Calculated properties

trigonal SrCdO₂ (P3₁21)
functional: HSE
computed smallest direct gap: 2.849 eV

Ruddlesden-Popper Sr$_2$TiO$_4$ (I4/mmm, No. 139), +1.5% [001]/[110] shear strain
functional: HSE
computed smallest direct gap: 3.663 eV

monoclinic RuPSe (P2$_1$/c, No. 14)
functional: rev-vdW-DF2
computed smallest direct gap: 0.802 eV

CdI2-type SiS$_2$, uniaxial ε_[11$\bar{2}$0] = +1%, ε$_⊥$ = 0
functional: r2SCAN0
computed smallest direct gap: 3.842 eV

trigonal HfZr$_2$S$_2$Se$_4$ (P3m1, No. 156), at a pressure of 1.5 GPa
functional: rVV10
computed smallest direct gap: 0.886 eV

trigonal Al$_3$N$_2$P (P31m, No. 157)
functional: r²SCAN
computed smallest direct gap: 2.071 eV

Sr2CdI6 (P-31m), at 3 GPa
functional: B1WC
computed smallest direct gap: 3.057 eV

TiRuAl2 (F-43m), +2.4% biaxial strain in the (001) plane
functional: PBE0
computed smallest direct gap: 1.666 eV

rhombohedral MgCdS$_2$ (R$\bar{3}$m, No. 166)
functional: RS-DDH
computed smallest direct gap: 2.892 eV

Mg2Si (Fm-3m)
functional: HSE12
computed smallest direct gap: 2.791 eV
expt.: smallest direct gap 2.17 eV (roughly, at 77 K, by reflectivity)

tetragonal PtS, -4.5% biaxial (100) strain at constant perpendicular cell length
functional: r²SCAN
computed smallest direct gap: 1.048 eV
expt.: unstrained PtS (P42/mmc): optical gap 0.8 eV (300 K, direct)

orthorhombic SnO (Pca2$_1$, No. 29), at a pressure of 6 GPa
functional: DFT-LDA
computed smallest direct gap: 1.367 eV
expt.: SnO (P4/nmm) at ambient pressure: smallest direct gap 2.27 eV

MgZnIn2F6 (Fm-3m)
functional: vdW-DF3-opt1
computed smallest direct gap: 2.741 eV

TeBr3 (Cm), at 1 GPa
functional: rVV10
computed smallest direct gap: 1.851 eV

Ag3PS4 (Pmn21), +0.5% biaxial strain in the (100) plane
functional: HISS
computed smallest direct gap: 2.780 eV
expt.: unstrained Ag3PS4 (Pmn21): band gap 2.43 eV (powder, diffuse reflectance)

tetragonal AgHg$_2$AlTe$_4$ (I$\bar{4}$2m, No. 121), at a pressure of 3 GPa
functional: GW (G0W0 from r2SCAN)
computed smallest direct gap: 1.160 eV

PbZrO3 (Ima2)
functional: HSE
computed smallest direct gap: 3.584 eV

tetragonal BaCaBiF (P4/nmm, No. 129)
functional: HSE
computed smallest direct gap: 1.667 eV

GeCl3 (R-3), on the lattice of SiCl3
functional: HISS
computed smallest direct gap: 5.452 eV

tetragonal CaMgPH (P4/nmm, No. 129)
functional: HSE
computed smallest direct gap: 2.213 eV

monoclinic AlNbO$_4$ (P2$_1$/c, No. 14)
functional: PBEsol0
computed smallest direct gap: 3.952 eV

cubic H$_4$NF (P$\bar{4}$3m, No. 215), +1.5% [110]/[001] shear strain
functional: HSE
computed smallest direct gap: 8.579 eV
energy relative to the unstrained cell: 0.053 meV/atom
shear stress: 0.195 GPa

wurtz-stannite AgCd2GaSe4 (Pmn21)
functional: HSE
computed smallest direct gap: 1.495 eV
hole mass (harmonic mean over directions): 0.332 m_e
expt.: band gap 1.7 eV (293 K, optical absorption edge)

tetragonal Al$_4$PAs$_2$Sb (P$\bar{4}$2m, No. 111), uniaxial ε_[110] = +2.4%, ε$_⊥$ = 0
functional: DSH
computed smallest direct gap: 1.251 eV

Zn4SSe2Te (Pmm2), +1.2% shear strain between [100] and [010]
functional: HSE
computed smallest direct gap: 2.009 eV
energy relative to the unstrained cell: 0.200 meV/atom
shear stress: 0.225 GPa

γ-TeO$_2$, +4.5% [010]/[001] shear strain
functional: HISS
computed smallest direct gap: 5.083 eV
expt.: unstrained TeO2 (alpha-TeO2 (paratellurite), P41212): smallest direct gap 3.79 eV (powder, diffuse reflectance spectroscopy)

triclinic OsSi$_4$P$_4$ (P1, No. 1), -3% [010] uniaxial strain
functional: HSE
computed smallest direct gap: 2.555 eV

rhombohedral RbNbO$_3$ (R3m, No. 160), constrained to the KNbO$_3$ lattice
functional: DSH
computed smallest direct gap: 5.364 eV

orthorhombic Sb$_2$O$_5$ (Fdd2, No. 43), -2% (001) biaxial strain
functional: HSE
computed smallest direct gap: 3.052 eV

Li2ZnSnSeTe3 (Cm)
functional: HSE
computed smallest direct gap: 1.374 eV

trigonal Sn$_2$As$_2$Te$_5$ (P$\bar{3}$m1, No. 164), +2% (0001) biaxial strain
functional: mTASK
computed smallest direct gap: 0.245 eV

SrSn2N2 (R-3m)
functional: HSE06+D3(BJ)
computed smallest direct gap: 1.625 eV